Relaxed structures from a DFT study of 2H-WSe2 (P63/mmc) with Sb on 1% of the Se sites (3.2×10²⁰ cm⁻³); bulk layered crystal, periodic array of neutral dopants, at the undoped r2SCAN+rVV10 lattice

They can include metastable forms, forms that only their symmetry keeps from distorting, and reference structures, such as a clean host or a free molecule. Many lattices were held, and may come from another functional.

A doped cell (1 Sb, 99 Se and 50 W atoms), relaxed in r2SCAN+rVV10 on the undoped crystal's lattice:
150
Lattice="0 0 13.1509 16.5001 0 0 8.2501 14.2895 0" pbc="T T T"
Se 1.652 0.954 1.613
Se 4.951 0.953 1.617
Se 8.249 0.953 1.617
Se 11.548 0.954 1.613
Se 14.85 0.952 1.611
Se 3.3 3.811 1.617
Se 6.6 3.811 1.619
Se 9.9 3.811 1.617
Se 13.2 3.813 1.614
Se 16.5 3.813 1.614
Se 4.95 6.668 1.617
Se 8.251 6.668 1.617
Se 11.551 6.669 1.618
Se 14.85 6.669 1.618
Se 18.149 6.669 1.618
Se 6.6 9.524 1.613
Se 9.902 9.525 1.614
Se 13.201 9.526 1.618
Se 16.499 9.526 1.618
Se 19.798 9.525 1.614
Se 8.249 12.385 1.611
Se 11.552 12.383 1.614
Se 14.85 12.383 1.618
Se 18.148 12.383 1.614
Se 21.451 12.385 1.611
W 3.3 1.905 3.285
W 6.6 1.905 3.287
W 9.9 1.905 3.285
W 13.199 1.906 3.279
W 16.501 1.906 3.279
W 4.95 4.763 3.287
W 8.25 4.763 3.287
W 11.55 4.764 3.285
W 14.85 4.763 3.285
W 18.15 4.764 3.285
W 6.6 7.621 3.285
W 9.901 7.621 3.285
W 13.2 7.621 3.287
W 16.5 7.621 3.287
W 19.8 7.621 3.285
W 8.25 10.478 3.279
W 11.55 10.479 3.285
W 14.85 10.479 3.287
W 18.15 10.479 3.285
W 21.45 10.478 3.279
W 9.901 13.337 3.279
W 13.2 13.336 3.285
W 16.5 13.336 3.285
W 19.799 13.337 3.279
W 23.1 13.337 3.283
Se 14.85 0.957 4.945
Se 8.254 12.382 4.945
Se 21.446 12.382 4.945
Se 1.649 0.952 4.95
Se 4.949 0.952 4.954
Se 8.251 0.952 4.954
Se 11.551 0.952 4.95
Se 3.299 3.81 4.954
Se 6.6 3.811 4.955
Se 9.901 3.81 4.954
Se 13.201 3.809 4.952
Se 16.5 3.809 4.952
Se 4.95 6.669 4.954
Se 8.25 6.669 4.954
Se 11.55 6.668 4.955
Se 14.85 6.668 4.955
Se 18.15 6.668 4.955
Se 6.6 9.528 4.95
Se 9.899 9.528 4.952
Se 13.199 9.527 4.955
Se 16.501 9.527 4.955
Se 19.802 9.528 4.952
Se 11.548 12.385 4.952
Se 14.85 12.384 4.955
Se 18.152 12.385 4.952
Sb 23.1 13.337 7.926
Se 3.304 1.907 8.198
Se 6.6 1.906 8.195
Se 9.896 1.907 8.198
Se 13.197 1.911 8.203
Se 16.504 1.911 8.203
Se 4.951 4.763 8.195
Se 8.249 4.763 8.195
Se 11.55 4.763 8.199
Se 14.85 4.761 8.204
Se 18.151 4.763 8.199
Se 6.6 7.617 8.198
Se 9.9 7.621 8.199
Se 13.2 7.621 8.199
Se 16.5 7.621 8.199
Se 19.801 7.621 8.199
Se 8.253 10.473 8.203
Se 11.548 10.48 8.204
Se 14.85 10.479 8.199
Se 18.152 10.48 8.204
Se 21.447 10.473 8.203
Se 9.907 13.337 8.203
Se 13.2 13.337 8.199
Se 16.5 13.337 8.199
Se 19.794 13.337 8.203
W 1.659 0.958 9.867
W 4.953 0.955 9.865
W 8.247 0.955 9.865
W 11.541 0.958 9.867
W 14.85 0.972 9.869
W 3.304 3.812 9.865
W 6.6 3.811 9.863
W 9.897 3.812 9.865
W 13.195 3.815 9.872
W 16.505 3.815 9.872
W 4.95 6.665 9.865
W 8.25 6.665 9.865
W 11.549 6.668 9.866
W 14.85 6.669 9.867
W 18.152 6.668 9.866
W 6.6 9.516 9.867
W 9.902 9.52 9.872
W 13.2 9.526 9.867
W 16.5 9.526 9.867
W 19.798 9.52 9.872
W 8.266 12.375 9.869
W 11.557 12.386 9.872
W 14.85 12.386 9.866
W 18.144 12.386 9.872
W 21.434 12.375 9.869
Se 3.305 1.908 11.534
Se 6.6 1.908 11.533
Se 9.895 1.908 11.534
Se 13.188 1.909 11.538
Se 16.512 1.909 11.538
Se 4.952 4.762 11.533
Se 8.248 4.762 11.533
Se 11.545 4.765 11.536
Se 14.85 4.765 11.537
Se 18.155 4.765 11.536
Se 6.6 7.616 11.534
Se 9.899 7.616 11.536
Se 13.2 7.621 11.534
Se 16.501 7.621 11.534
Se 19.801 7.616 11.536
Se 8.247 10.467 11.538
Se 11.552 10.478 11.537
Se 14.85 10.48 11.534
Se 18.148 10.478 11.537
Se 21.453 10.467 11.538
Se 9.909 13.345 11.538
Se 13.204 13.341 11.536
Se 16.496 13.341 11.536
Se 19.791 13.345 11.538
Se 23.1 13.337 11.503
